We ran DFT (PBEsol) on GaAl2NP2 (P3m1) and found that its VRH shear modulus G is 51.83 GPa, its VRH Young's modulus is 133.2 GPa, its elastic stiffness constant C11 is 172.5 GPa, its elastic stiffness constant C12 is 65.00 GPa, its elastic stiffness constant C13 is 56.89 GPa and its elastic stiffness constant C33 is 231.8 GPa. When YPdP (F-43m) is calculated with DFT (PBEsol), the directionally averaged hole effective mass (harmonic mean) is 0.157 m0, the VRH shear modulus G is 35.91 GPa, the VRH Young's modulus is 97.52 GPa, the elastic stiffness constant C11 is 154.2 GPa and the elastic stiffness constant C12 is 94.25 GPa. When TiMoNi2Zn2 (P-3m1) is calculated with SevenNet-0 (machine-learned potential), the compression modulus is 168 GPa. When ZnSnBi2 (I-42d) (+0.75% uniaxial strain along [001]) is calculated with DFT-LDA, the atomic volume is 32.9 Å^3/atom. We ran r2SCAN meta-GGA on Ag2ZnSiS2TeSe (P1) and found that its atomic volume is 23.5 Å^3/atom. We ran DFT (PBEsol) on CaTlN (P4/nmm) (remark: without LO-TO splitting) and found that its ω_max(Γ) is 573 cm⁻¹. When La4Te3SeS3 (C2) is calculated with DD-r2SCANH, the calculated bandgap energy is 2.81 eV. We ran BLYP on NiGaP (F-43m) (remark: without LO-TO splitting) and found that its ω_max(Γ) is 192 cm⁻¹. We ran r2SCAN meta-GGA on Ta3FeRh2 (P4/mmm) (on the lattice of Hf3FeRh2) and found that its DOS within ~0.2 eV of E_F is 1.024 states/eV per atom, its spin polarisation in the vicinity of the Fermi level is 16.04 % and its maximum local spin moment is 2.175 μB. We ran DFT (PBEsol) on HfW2N (P4/nmm) and found that its atomic volume is 13.7 Å^3/atom. When ZnCN2 (I-42d) (-1.5% uniaxial strain along [110]) is calculated with DD-r2SCANH, the calculated minimum direct band gap is 6.517 eV. When CdIn2GeAs4 (I-42m) is calculated with HSE06 hybrid DFT, the enthalpy of formation is -0.26 eV atom⁻¹. When Cu2PbO2 (C2/c) is calculated with HISS, the calculated minimum direct band gap is 2.512 eV. In the lab, Cu2PbO2 (C2/c) shows a band gap of 1.7 eV (powder, optical measurement). When LaAlSb2S6 (R3m) is calculated with SCAN (remark: doubtful: it includes the strain energy of another functional's geometry), the enthalpy of formation is -0.89 eV atom⁻¹. When MgMn3STe3 (C2) is calculated with DFT (PBEsol), the cell parameter a is 8.419 Å, the cell parameter along the b axis is 12.10 Å, the cell length c is 4.197 Å, the calculated density is 4.693 g/cm³, the average nearest-neighbor distance is 2.514 Å and the interaxial angle β in the conventional cell is 91.46 deg. We ran B3PW91 on K2NiF4-type C2S (I4/mmm) (+3% shear strain between [001] and [100]) and found that its calculated bandgap energy is 6.43 eV. When ordered BaGa0.5Al0.5 (R3m) is calculated with PET-OMAD-S (machine-learned potential), the VRH shear modulus G is 27.83 GPa, the VRH Young's modulus is 58.46 GPa, the elastic stiffness constant C11 is 51.57 GPa, the elastic stiffness constant C12 is 5.41 GPa, the elastic stiffness constant C13 is 1.92 GPa and the elastic stiffness constant C33 is 75.42 GPa. We ran HSE06 hybrid DFT on double perovskite strontium aluminum niobate (+2% biaxial strain in the (111) plane) and found that its calculated minimum direct band gap is 4.421 eV, its ΔE vs. the undeformed cell is 10.97 meV per atom and its direction-averaged in-plane stress σ_ip (positive for tension) is 7.574 GPa. When NiC2N2S2 (P-1) is calculated with MN15, the maximum local spin moment is 1.513 μB. Experimentally, NiC2N2S2 (C2/m) has an ordered moment of 1.75 μB (for Ni, at 1.5 K, by neutron diffraction, on a powder). We ran DFT (PBEsol) on BaSrSi (F-43m) and found that its atomic volume is 38.4 Å^3/atom. We ran r2SCAN meta-GGA on CaPdCuZn (R3m) and found that its DOS within ~0.2 eV of E_F is 0.392 states/eV per atom, its ⟨v_F⟩ is 8.005 10⁵ m/s, its unscreened plasma energy averaged over polarisation directions is 6.348 eV, its basal-plane Drude plasma energy ħω_p is 7.053 eV, its Drude plasma energy ħω_p along the c axis is 4.627 eV and its orientation-averaged ρλ product is 11.18 10⁻¹⁶ Ω m². We ran DFT (PBEsol) on ordered Fe3Sn0.5Ge0.5 (P4/mmm) and found that its net magnetization is 1.58 μ_B/atom. We ran rVV10 on MgGeZn2O4 (Pmm2) (on the lattice of MgSnZn2O4) and found that its average nearest-neighbor distance is 2.023 Å and its avg. NN distance at the Ge site (4 neighbors) is 2.130 Å. We ran HSE06 hybrid DFT on delta′-niobium mononitride and found that its DOS within ~0.2 eV of E_F is 0.130 states/eV per atom.